Computed values

CaCu5-type LaNi5 (space group No. 191)
functional: r²SCAN+rVV10
magnetic moment per atom: 0.29 μ_B/atom

La5Ge3 (space group No. 193)
functional: vdW-DF3-opt2
magnetic moment per atom: 0.00 μ_B/atom

Nb3Br8 (space group No. 166)
functional: PBE0
remark: in its own antiferromagnetic order
magnetic moment per atom: 0.00 μ_B/atom

K2EuGeSe5 (space group P21/c)
functional: rev-vdW-DF2
remark: in its own antiferromagnetic order
magnetic moment per atom: 0.00 μ_B/atom

hexagonal Mn5Si3
functional: BLYP
magnetic moment per atom: 1.48 μ_B/atom

V2CAs MAX phase
functional: MS2
magnetic moment per atom: 0.00 μ_B/atom

andradite garnet Ca3Fe2Si3O12
functional: r2SCAN
remark: in its own antiferromagnetic order
magnetic moment per atom: 0.00 μ_B/atom

ilmenite FeTiO3
functional: r²SCAN+rVV10
magnetic moment per atom: 0.80 μ_B/atom

orthorhombic La4Ni3O10 (space group No. 64)
functional: r²SCANh
magnetic moment per atom: 0.24 μ_B/atom

CeTe3 (space group No. 63)
functional: BLYP
remark: it relaxed far from the starting structure
magnetic moment per atom: 0.17 μ_B/atom

cubic Laves phase GdAl2
functional: BEEF-vdW
magnetic moment per atom: 2.45 μ_B/atom
experiment: saturation moment per atom 2.3 μB (MgCu2 type (C15), 0 K)

NbSe3 (space group P21/m)
functional: revTPSS
magnetic moment per atom: 0.00 μ_B/atom

orthorhombic EuF3
functional: r²SCANh
magnetic moment per atom: 1.50 μ_B/atom

TiBr2 (space group No. 164)
functional: HSEsol
remark: in its own antiferromagnetic order
magnetic moment per atom: 0.00 μ_B/atom

PbTaSe2 (space group P-6m2)
functional: PBE0
magnetic moment per atom: 0.05 μ_B/atom

Heusler Ni2TiGa
functional: optB86b-vdW
magnetic moment per atom: 0.00 μ_B/atom

Ni2TiIn (space group No. 225)
functional: AM05
magnetic moment per atom: 0.00 μ_B/atom

cementite (Fe3C) (space group Pnma)
functional: r2SCAN
magnetic moment per atom: 1.75 μ_B/atom
experiment: saturation moment per atom 1.2 μB (cementite, 291 K, average per Fe atom at 18 C)

hexagonal CrH (space group No. 194)
functional: rVV10
magnetic moment per atom: 0.00 μ_B/atom

Mn3O4 (space group No. 141)
functional: PBE0
remark: in its own antiferromagnetic order
magnetic moment per atom: 0.00 μ_B/atom
experiment: saturation moment per atom 0.264 μB (body-centred tetragonal, 0 K)

orthorhombic TbMnO3
functional: B3LYP
remark: in its own antiferromagnetic order; 4f moments left out
magnetic moment per atom: 0.00 μ_B/atom

Fe3P (space group No. 82)
functional: B3LYP
remark: in its own antiferromagnetic order
magnetic moment per atom: 0.00 μ_B/atom
experiment: net moment 1.38 μB/atom (extrapolated to 0 K, from the saturation magnetisation, on bulk and powder samples)

NbCo3 (space group No. 186)
functional: LAK
magnetic moment per atom: 1.50 μ_B/atom
experiment: NbCo3 (C15, Fd-3m): saturation moment per atom 0.128 μB

pyrophanite (MnTiO3) (space group R-3)
functional: BLYP
remark: in its own antiferromagnetic order
magnetic moment per atom: 0.00 μ_B/atom